Computed values

At the PET-MAD-S 1.6 (machine-learned potential) level, Sc2Au2ZnCu [I4/mmm] shows a formation energy from the elements of -0.60 eV atom⁻¹.

At the LDA+U level, SrGeV2O8 [P-3] (remark: doubtful) shows a directionally averaged hole effective mass (harmonic mean) of 2.784 m_e.

At the evGW0@r²SCAN level, ScVO4 [C2/m] shows a calculated direct band gap of 4.719 eV. When ScVO4 (I41/amd) is measured, the optical gap is 3.49 eV (77 K, lowest band of the luminescence excitation spectrum).

At the GGA-PBEsol level, cesium palladium hydride (Cs₂PdH₆) [Fm3̄m] (under 3 GPa) shows a volume of 16.6 Å³ per atom.

According to rVV10, AsS₂ [C2/m] (remark: without LO-TO splitting) has a highest optical phonon frequency at Γ of 448 1/cm.

According to DD-PBE0, Sr₂SnO₂S₂ [C2/m] has a calculated electronic band gap of 3.89 eV.

At the HSE level, SrPbLaTaO₆ [Cm] shows a mass density of 7.694 g/cm3, an average nearest-neighbor distance of 2.129 Å, a lattice parameter a of 10.10 Å, a b-axis length of 5.940 Å, a cell length c of 6.137 Å and a lattice parameter β (conventional cell) of 123.6 °.

At the PET-OMat-S (machine-learned potential) level, IrCu₂ intermetallic [C2/m] shows a formation energy from the elements of 0.16 eV atom⁻¹.

According to HISS, lanthanum titanium oxide (La₄Ti₃O₁₂) [R3̄] has a calculated direct band gap of 5.307 eV. In the lab, it shows a band gap of 3.95 eV (powder, diffuse reflectance onset).

At the GGA-PBEsol level, HfZrAl intermetallic [P6₃/mmc] shows a frequency of the lowest Γ-point optical mode (negative values denote imaginary frequencies) of 74.40 1/cm, a phonon-limited in-plane resistivity ρ_ab at 300 K of 59.44 μΩ cm, a phonon-limited electrical resistivity ρ_c at 300 K of 35.20 μΩ cm, a λ of 0.677 and an electron mean free path at 300 K of 2.526 nm.

According to DFT-LDA, monoclinic WP₂ ((100)-plane biaxial strain: +3%) has a calculated electronic band gap of 0.00 eV. Experiment gives unstrained WP2 (Cmc21) a band gap of 0 eV (a metal, no gap).

According to r²SCAN, Cd5SnS5Te [P3m1] (remark: without LO-TO splitting) has a highest optical phonon frequency at Γ of 256 1/cm.